First-principles data

Li₂MnNiO₃ [P2₁2₁2₁, orthorhombic] was studied in PBE+U, where its volume equals 10.8 Å³/atom.

Zn₅S₄Se [I-4m2, tetragonal] (+1.2% (001) biaxial strain) was studied in optB88-vdW, where its volume equals 21.3 Å³/atom.

Cd₂MnS₃ [Imm2, orthorhombic] was studied in LDA+U, where its highest spin magnetic moment among all atomic sites equals 4.446 Bohr magnetons.

zirconium trisulfide [P2₁/m, monoclinic] was studied in GFN1-xTB (tight binding) (remark: doubtful: it relaxed to a cell whose proportions differ from the given one's by over 8%), where its volume equals 18.9 Å³/atom.

Within HSE06, SnSi₂GeO₈ [C2, monoclinic] (+3.6% [010] uniaxial strain) is found to have a calculated smallest valence-to-conduction band gap at the same k-point of 5.308 eV.

V₃Ge [P6₃/mmc, hexagonal] was studied in LDA (remark: doubtful: it includes the strain energy of another functional's geometry), where its E_f equals -0.18 eV atom⁻¹. When V3Ge (cubic, Pm-3n) is measured, the formation enthalpy is -141.2 kJ/mol (298 K).

VSiC₂ [P-4m2, tetragonal] was studied in PBE, where its E_f equals 0.13 eV atom⁻¹.

cadmium fluoride [P3₁21, trigonal] was studied in PBEsol (remark: without LO-TO splitting), where its highest-frequency Γ mode without LO–TO splitting equals 396 cm^-1. When CdF2 (Fm-3m) is measured, the highest zone-centre phonon is 315 cm⁻¹ (300 K, Raman scattering).

Within PBE, rutile tin dioxide [P4₂/mnm, tetragonal] is found to have a lowest optical-branch frequency at the BZ center (negative for an imaginary mode) of 110.4 cm^-1.

Within PBEsol, wurtzite CdTe [P63mc] (-1% biaxial strain in the (11-20) plane) is found to have a perpendicular strain ε⊥ along the (11-20) normal of 1.075 %.

K2MgFeF6 [C2/m] was studied in r²SCAN+rVV10, where its net spin moment equals 0.40 μB per atom.

IrMnSb [F-43m] (on the lattice of NiMnSb) was studied in PBEsol, where its C12 equals 241.6 GPa, its C44 equals 49.40 GPa, its highest spin magnetic moment among all atomic sites equals 3.025 Bohr magnetons, its ν (Hill average) equals 0.420, its longitudinal wave velocity of the polycrystalline aggregate equals 5.134 km s⁻¹ and its shear sound speed (polycrystalline) equals 1.901 km s⁻¹.

WMoS3Se [P3m1] was studied in LDA, where its calculated smallest valence-to-conduction band gap at the same k-point equals 1.609 eV.

Within optB88-vdW, niobium phosphide [P-6m2, hexagonal] is found to have a C33 of 378.0 GPa and a C44 of 173.5 GPa.

Within SCAN, HfZrMo₂O₈ [C222, orthorhombic] (remark: doubtful: it includes the strain energy of another functional's geometry) is found to have an E_f of -2.86 eV atom⁻¹.

stannite-type CZTS ([110]–[001] shear strain: +2.25%) was studied in PBEsol, where its nearest-neighbor distance averaged over all atoms equals 2.303 Å, its shortest center-to-vertex distance in the Sn coordination polyhedron equals 2.438 Å and its d_max from Sn to its first coordination shell equals 2.449 Å.

wurtzite indium phosphide (+1% (0001) biaxial strain) was studied in Vashishta (force field), where its volume equals 26.2 Å³/atom. As measured, unstrained InP (F-43m) has a volume of 25.41 Å³/atom (diffraction).

Within PBE, GdCuSn [P63mc] (+2% uniaxial strain along [1-100]) is found to have a highest spin magnetic moment among all atomic sites of 6.806 Bohr magnetons, a total energy per atom referenced to zero strain of 2.902 meV atom⁻¹ and an applied uniaxial stress (σ > 0 for tension) of 2.158 GPa. Experiment gives unstrained GdCuSn (P63mc) an ordered moment of 6 μB (polycrystal, for Gd, 4 K, neutron powder diffraction).

NbMnB₄ [Pmmm, orthorhombic] (+3% [010] uniaxial strain) was studied in SCAN, where its near-Fermi-level density of states (DOS, window half-width ≈ 0.4 eV) equals 0.298 states/eV per atom and its highest spin magnetic moment among all atomic sites equals 3.395 Bohr magnetons.

Within RPBE, Nb₄Co₇Cu [P2/m, monoclinic] (+1% [001] uniaxial strain) is found to have a near-Fermi-level density of states (DOS, window half-width ≈ 0.4 eV) of 1.518 states/eV per atom.

TaWMo₂Se₈ [Pmm2, orthorhombic] was studied in PBE+D3(BJ), where its E_f equals -0.67 eV atom⁻¹.

Within GFN1-xTB (tight binding), tungstenite (tungsten disulfide) [P6₃/mmc, hexagonal] (-2.25% axial strain along [11-20] at fixed cross-section) (remark: doubtful: it relaxed to a cell whose proportions differ from the given one's by over 8%) is found to have a CBM effective mass of 0.78 m0.

hcp palladium was studied in PBE, where its volume equals 15.4 Å³/atom. As measured, Pd (Fm-3m) has a volume of 14.75 Å³/atom (diffraction).

Within PBEsol, Nb₆PtAl [P-4m2, tetragonal] is found to have a calculated energy gap of 0.00 eV.